Computed values

monoclinic SnGeSi2O8 (C2), -2% (010) biaxial strain
functional: rigid-ion Morse (force field)
mean in-plane stress σ∥ (positive = tensile): -0.206 GPa

TiAu2 (I4/mmm), +0.8% biaxial strain in the (001) plane
functional: MACE-MPA-0 (machine-learned potential)
energy difference ΔE with respect to the unstrained lattice: 1.905 meV atom⁻¹
mean in-plane stress σ∥ (positive = tensile): 2.178 GPa

rhombohedral CoNiSi2As2 (R3m), under +3.6% shear between [1-100] and [11-20]
functional: DFT-PBE
computed energy band gap: 0.00 eV

perovskite BaZrS3 (Pnma)
functional: DFT-PBEsol
atomic volume: 23.5 Å³ per atom

rhombohedral ScInY2O6 (R3)
functional: HSEsol
computed energy band gap: 5.40 eV

tetragonal AuZn2 (I4/mmm), +0.75% uniaxial strain parallel to [110]
functional: DFT-PBE
density of electronic states g(E) within roughly 0.2 eV on either side of the Fermi level: 0.261 states/eV per atom
mean Fermi velocity ⟨vF⟩: 12.02 10⁵ m/s

Ni9Ga3C (P4/mmm)
functional: DFT (LDA)
computed energy band gap: 0.00 eV

Mg3ZnO4 (Pm-3m)
functional: DFT-PBE
cell length a: 4.273 Å
crystal density: 4.306 g/cm3
mean nearest-neighbor separation: 2.136 Å
shortest bond length from O to its first coordination sphere: 2.136 Å
longest O–neighbour distance in the first coordination sphere: 2.136 Å

Ti4Ni4GeSi3 (Pm)
functional: WC
computed energy band gap: 0.00 eV

rhombohedral NaLiTaNbS6 (R3)
functional: MACE-MPA-0+D3(BJ) (machine-learned potential)
remark: without LO-TO splitting
highest-frequency Γ mode without LO–TO splitting: 448 1/cm

InGaSSe, two-dimensional (2D) nanosheet, ε = +2% along the shortest lattice translation, zero transverse strain
functional: HSE03
remark: doubtful
ionization potential: 6.43 eV

KCo2As2 (I4/mmm)
functional: DFT-PBEsol
atomic volume: 18.7 Å³ per atom

tetragonal BaAl4 (I4/mmm), +3% (001) biaxial strain
functional: PBE+D3
density of electronic states g(E) within roughly 0.2 eV on either side of the Fermi level: 0.316 states/eV per atom
energy difference ΔE with respect to the unstrained lattice: 11.70 meV atom⁻¹
mean in-plane stress σ∥ (positive = tensile): 2.337 GPa

TiW (Cmmm), +1.6% biaxial strain in the (010) plane, other dimensions held
functional: EAM (force field)
remark: without LO-TO splitting
highest-frequency Γ mode without LO–TO splitting: 261 1/cm

CaCu5-type ThNi5, +1.5% (0001) biaxial strain
functional: DFT (r2SCAN)
computed energy band gap: 0.00 eV
expt.: unstrained ThNi5 (Haucke compound, P6/mmm): band gap = 0 eV (a metal, no gap)

CrPC (R-3m)
functional: PET-OMat-S (machine-learned potential)
remark: doubtful: it includes the strain energy of another functional's geometry
E_f: 0.44 eV/atom

hexagonal GaBNP (P-6m2)
functional: PBE+D3(BJ)
atomic volume: 14.8 Å³ per atom

orthorhombic bismuth antimonate (Cmmm), +1.6% (001) biaxial strain
functional: r2SCAN+SOC
electron effective mass: 0.71 m_0

CdHg2Te3 (C2)
functional: HSE06@PBE
computed lowest direct band-gap energy E_dir: 1.399 eV

rhombohedral AgNa3O2 (R-3m)
functional: MACE-MPA-0+D3(BJ) (machine-learned potential)
E_f: -0.95 eV/atom

zinc-blende CdSe (F-43m), -1.5% biaxial strain in the (111) plane
functional: DFT-PBEsol
cell length a: 6.058 Å
crystal density: 5.722 g/cm3
mean nearest-neighbor separation: 2.621 Å
shortest bond length from Cd to its first coordination sphere: 2.621 Å
longest Cd–neighbour distance in the first coordination sphere: 2.629 Å
relative change in the (111) interplanar spacing: 1.373 %
expt.: unstrained CdSe (sphalerite, F-43m): a = 6.05 Å (298 K); unstrained CdSe (zinc blende, F-43m): density = 5.66 g/cm³

BeGeBi2 (P3m1)
functional: SCAN
density of electronic states g(E) within roughly 0.2 eV on either side of the Fermi level: 0.184 states/eV per atom
mean Fermi velocity ⟨vF⟩: 5.283 10⁵ m/s

tetragonal SrMn2BiO6 (I4mm), ferromagnetic
functional: DFT-PBEsol
atomic volume: 11.4 Å³ per atom

rhombohedral Ag2TaNbO6 (R3), +2.4% (0001) biaxial strain
functional: DFT-PBEsol
remark: doubtful
electron effective mass: 0.73 m_0

w-BN (P63mc), +3% uniaxial strain along [0001]
functional: non-SCC DFTB (tight binding)
atomic volume: 6.5 Å³ per atom
expt.: unstrained BN (F-43m): volume = 5.91 Å³/atom (diffraction)

rhombohedral HgSiAsBi (R3m)
functional: DFT-PBE
computed energy band gap: 0.00 eV

Mo6InS8 (R-3), -2.25% biaxial strain in the (0001) plane, other dimensions held
functional: DFT-PBEsol
mean nearest-neighbor separation: 2.393 Å
shortest bond length from In to its first coordination sphere: 2.574 Å
longest In–neighbour distance in the first coordination sphere: 2.574 Å

orthorhombic HfNb3N4 (Imm2)
functional: DFT-PBE
density of electronic states g(E) within roughly 0.2 eV on either side of the Fermi level: 0.347 states/eV per atom

rhombohedral KNbO3 (R3m), -1% biaxial strain in the (0001) plane
functional: GW (G0W0 from PBEsol)
computed energy band gap: 4.04 eV

monoclinic indium(III) bromide (P2_1/c)
functional: PET-OMAD-S+D3(BJ) (machine-learned potential)
atomic volume: 30.8 Å³ per atom
expt.: InBr3 (C2/m): volume = 30.33 Å³/atom (diffraction)

K2PtBr4 (P4/mmm)
functional: DFT-PBEsol
computed lowest direct band-gap energy E_dir: 1.422 eV

hexagonal PbHgSeTe (P6_3mc)
functional: r2SCAN+D3(BJ)
computed energy band gap: 0.57 eV